Simulation summary

According to PBEsol, a sheet of 3R-MoS2 [R3m] (1 layer) has an ionization energy of 5.99 eV. As measured, MoS2 (2H monolayer, P63/mmc) has an ionisation energy of 6.02 eV (monolayer, UPS).
At the r2SCAN level, Cu3PS4 [Pmn21] shows a unit-cell parameter a of 7.224 angstrom, a b-axis lattice constant of 6.289 angstrom and a unit-cell parameter c of 6.038 angstrom. Measurements on it find a = 7.289, b = 6.334, c = 6.083 Å (single crystal, 296 K, single-crystal XRD, on the paper's own axes).
At the rSCAN level, the (10-10) surface of NaSnSb [P63mc] (3.7 Å film) shows an E$_{vac}$ − E$_{CBM}$ of 4.11 eV.
According to PBE, Va$_\text{V}$ (q = 0) in rhombohedral Al$_{3}$VO$_{6}$ [No. 146] (40-atom cell) has a theoretical largest gap near E$_{F}$ of 1.417 eV and a theoretical energy gap between occupied and unoccupied states of 0.500 eV.
At the PBE level, H$_\text{i}$ (q = 0) in cubic In$_{3}$ScN$_{4}$ [No. 221] (32-atom cell, from the pure elements) (remark: doubtful: it includes the strain energy of another functional's geometry) shows a defect formation energy of 1.57 eV.
At the PBE level, the (11-20) surface of SrMgSeTe [R3m] (4.3 Å film) shows a specific surface energy of 0.34 J m⁻².
According to PBEsol, Sb$_\text{In}$ (q = 0) (next to 4 As) in trigonal In$_{3}$As$_{2}$Sb [No. 156] (24-atom cell, from the pure elements) (remark: doubtful) has a defect formation energy of 1.40 eV.
According to PBEsol, Al$_\text{Si}$ (site 1 of 4) in monoclinic Ti$_{3}$HfSi$_{4}$ [No. 6] (12.5% Al) has an electronic density of states near the Fermi level (within about 0.4 eV) of 0.440 states/eV per atom.
According to PBE, tetragonal AlCuNi [No. 107] (remark: doubtful: it includes the strain energy of another functional's geometry) has a ΔE$_{f}$ of -0.34 eV atom⁻¹.
According to PBE+D3, the (11-20) surface of Sn2GeSi [R3m] (4.3 Å film, hydrogen-capped) has a surface energy referenced to the bulk and molecular H$_{2}$ of 0.410 J m⁻².
At the PBEsol level, Pt$_\text{Ge}$ (q = 0) in monoclinic Pt$_{4}$GeSi [No. 12] (24-atom cell) shows an electronic density of states near the Fermi level (within about 0.4 eV) of 0.390 states/eV per atom.
According to PBEsol, the (110) surface of bcc Fe [Im-3m] (8.0 Å film) has a magnetic moment per atom of 2.44 Bohr magnetons per atom.
At the PBE level, a film with its surfaces parallel to the (001) planes of SnGeO$_{4}$ (about 8 Å thick ({101} on the underlying tetragonal axes), with Se for the outermost O) shows an E$_{vac}$ − E$_{CBM}$ of 5.22 eV.
According to MACE-MPA-0 (machine-learned potential), LuAgSe2 [P212121] has a ΔE$_{f}$ of -1.20 eV atom⁻¹.
At the PBEsol level, trigonal Na$_{3}$S$_{2}$O [No. 143] (remark: doubtful) shows a direction-averaged hole mass m$_{h}$ (harmonic mean) of 1.811 m0.
At the PBEsol level, a film with its surfaces parallel to the (100) planes of Rh$_{5}$Ir (about 13 Å thick ({111} on the underlying cubic axes)) shows an electronic density of states near the Fermi level (within about 0.2 eV) of 1.395 states/eV per atom.
According to r2SCAN+D3(BJ), a 2D slab of rhombohedral CdCl$_{2}$ (cadmium chloride) [No. 166] (3 layers) has an ionization energy of 8.34 eV.
At the r2SCAN+rVV10 level, Sn$_\text{B}$ (3-fold site) in BIBO (bismuth triborate) (1 in 12) shows a total magnetic moment per cell of 1 μB and a maximum local spin moment of 0.086 μB.
According to HSE06@PBE, a 2D slab of 2H-tungsten ditelluride (2 layers) has a theoretical minimum direct band gap of 1.465 eV.
According to RPBE, rhombohedral BAlAsSb(11$\bar{2}$0) surface [No. 160] (5.8 Å film) (remark: doubtful: the gap is so narrow that the bands may be crossed or inverted) has a theoretical band gap E$_{g}$ of 0.12 eV.
At the PBE level, trigonal Cd$_{2}$SrP$_{2}$(0001) surface [No. 164] (7.3 Å film) shows an ionization energy of 4.20 eV.
At the GFN1-xTB (tight binding) level, zinc-blende SiGe [F-43m] shows a volume per atom of 23.1 A^3/atom.
At the PBE level, monoclinic RuOsAs$_{4}$ [No. 10] shows a theoretical minimum direct band gap of 0.769 eV.
At the PBEsol level, trigonal In$_{3}$AsSb$_{2}$(11$\bar{2}$0) surface [No. 156] (6.8 Å film) shows a mean nearest-neighbour (NN) spacing of 2.730 angstrom, a film thickness measured between the outermost atomic centers of 5.209 angstrom and a minimum atomic pair distance r$_{min}$ of 2.618 angstrom.
At the PBEsol level, Bi substituting for Te (next to 3 Ge) in a sheet of GeSb2SeTe3 (1 in 12) shows an energy of substitution of 1.02 eV.
According to PET-MAD-S 1.6 (machine-learned potential), monoclinic Ga$_{6}$NbTa(010) surface [No. 12] (5.7 Å film) has a specific surface energy of 1.70 J m⁻².
At the PBEsol level, orthorhombic VTiSi$_{2}$(100) surface [No. 71] (5.1 Å film) shows a mean nearest-neighbour (NN) spacing of 2.526 angstrom, a film thickness measured between the outermost atomic centers of 3.522 angstrom and a minimum atomic pair distance r$_{min}$ of 2.467 angstrom.
At the LDA level, monoclinic zirconium dioxide(001) surface (5.3 Å film) shows an E$_{vac}$ − E$_{CBM}$ of 3.60 eV. In experiments on ZrO2 (phase not stated), the electron affinity is 2.4 eV.
At the PET-OMat-S (machine-learned potential) level, orthorhombic CuCsO(100) surface [No. 63] (8.9 Å film) shows a specific surface energy of 0.21 J m⁻².
According to PET-OMat-S (machine-learned potential), the (11-20) surface of YAlO3 [R-3c] (7.9 Å film) has a specific surface energy of 1.21 J m⁻².
According to WC, In3Al2P3As2 [R3m] has a direction-averaged hole mass m$_{h}$ (harmonic mean) of 0.152 m0.
At the LDA level, cubic PbGe(110) surface [No. 216] (6.8 Å film) (remark: doubtful: it includes the strain energy of another functional's geometry) shows a specific surface energy of 0.66 J m⁻².